Simulation summary

Crystal, Symmetry, measured, Theory, Bulk modulus in HSE06 [GPa], Shear modulus in HSE06 [GPa], Young's modulus in HSE06 [GPa]
Ta2Co2GaSb, I-42d, -, HSE, 195, 108, 273
double perovskite Ba2MgWO6, Fm-3m, "bulk modulus = 137 GPa (powder, high-pressure equation of state)", HSE, 133, 80, 199
Hf3CoIrCuInSb2, P3m1, -, HSE, 142, 80, 202
OsSi2P4, Cm, -, HSE, 158, 112, 272